{"formula": "monazite europium phosphate", "xc": "revPBE+D3", "cell volume per atom [A^3/atom]": 12.1, "expt.": "volume 11.57 Å³/atom (diffraction)"}
{"formula": "monoclinic potassium trimolybdate", "sg": "C2/c", "xc": "PBE0", "ε(0)": 9.9, "expt.": "static permittivity 5.6 (ceramic, microwave frequency, sintered at 520 °C)"}